Within PET-OMat-S (machine-learned potential), La2NiGa3 [Pmm2] is found to have a minimum optical phonon frequency ω_min at the Γ point (imaginary modes negative) of 62.84 cm-1. Ga5AlN6 [Cmmm] (+1% biaxial strain in the (001) plane) was studied in GFN1-xTB (tight binding), where its energy difference ΔE with respect to the unstrained lattice equals 1.676 meV/atom and its average in-plane stress (tensile positive) equals 2.372 GPa. Within hybrid DFT (HSE06), ZrPtCu2 [P4/mmm] is found to have a calculated energy gap of 0.00 eV. Within SCAN+rVV10, In2BNP2 [Cm] is found to have an enthalpy of formation of -0.17 eV atom⁻¹. Within hybrid DFT (HSE06), TiTaHfRu3 [P3m1] is found to have an enthalpy of formation of -0.82 eV atom⁻¹. Within HISS, NbWSSe3 [P3m1] (pressurized to 2 GPa) is found to have a calculated energy gap of 0.00 eV. Within DFT (r2SCAN), stannite Cu2CdSiTe4 (uniaxial strain ∥ [100]: -1%) is found to have a minimum optical phonon frequency ω_min at the Γ point (imaginary modes negative) of 44.31 cm-1. Within hybrid DFT (HSE06), Al4AuCu [I422] (remark: doubtful) is found to have an electronic DOS in a window of about ±0.2 eV centered on the Fermi energy of 0.238 states/eV per atom. cobalt monoboride [P-6m2] was studied in hybrid DFT (HSE06), where its minimum optical phonon frequency ω_min at the Γ point (imaginary modes negative) equals 555.0 cm-1. BaCaZn2Ge2 [P-3m1] was studied in HSEsol, where its minimum optical phonon frequency ω_min at the Γ point (imaginary modes negative) equals 65.00 cm-1. ordered Mg0.4Cd0.6S [Imm2] (+2% biaxial (100) strain at constant perpendicular cell length) was studied in DFT (r2SCAN), where its energy difference ΔE with respect to the unstrained lattice equals 7.956 meV/atom and its average in-plane stress (tensile positive) equals 2.523 GPa. Within DFT (r2SCAN), half-Heusler TiFeTe is found to have a minimum optical phonon frequency ω_min at the Γ point (imaginary modes negative) of 235.2 cm-1, a mean electronic dielectric constant ε_∞ of 19.22, an average κ_L at room temperature of 24.60 W/(m·K), an orientation-averaged phonon thermal conductivity at room temperature for isotopically pure material of 26.20 W/(m·K), a polarization-averaged long-wavelength refractive index of 4.384 and a double refraction (n_e − n_o) of 0.000. Within mBEEF, MgZn4O5 [R-3m] is found to have a calculated energy gap of 2.15 eV. In the lab, Mg0.2Zn0.8O (wurtzite, P63mc) shows a band gap of 3.58 eV (film, 300 K, UV-Vis transmittance and reflectance). Within SevenNet-0 (machine-learned potential), Mo2Pd5Ir [Amm2] (under +3.38% shear between [100] and [001]) (remark: without LO-TO splitting) is found to have a highest optical phonon frequency at Γ of 200 cm-1. Ge3Se [Cmcm] was studied in HSEsol, where its volume equals 19.7 Å^3/atom. Within EAM (force field), WNiCuAl [F-43m] is found to have a volume of 13.9 Å^3/atom. Within PBEsol+D3(BJ), Mg3PBr3 [Pm] is found to have a mean electronic dielectric constant ε_∞ of 3.827 and a polarization-averaged long-wavelength refractive index of 1.956. Within vdW-DF3-opt1, YScP2 [P4/mmm] is found to have a volume of 20.3 Å^3/atom. Ag2ZrTeO6 [R3] was studied in DFT-PBEsol, where its electron effective mass equals 0.35 m0. Within vdW-DF3-opt1, NaAgCaPbCl6 [R3] is found to have an electron effective mass of 1.27 m0. Within hybrid DFT (HSE06), zinc telluride [P6_422] (uniaxial strain ∥ [0001]: +2.25%) is found to have an average transverse strain of -0.684 %. Ag2InGaSeTe3 [P1] (pressurized to 2 GPa) was studied in DFT (LDA), where its calculated energy gap equals 0.18 eV. Ba3SiO [Imma] was studied in hybrid DFT (HSE06), where its calculated energy gap equals 0.38 eV. In the lab, Ba3SiO (orthorhombic inverse perovskite, Pnma) shows a band gap of 0.62 eV (ceramic, 300 K, diffuse reflectance). LiYPdSi [F-43m] was studied in HSE12s, where its calculated minimum direct energy gap equals 1.046 eV.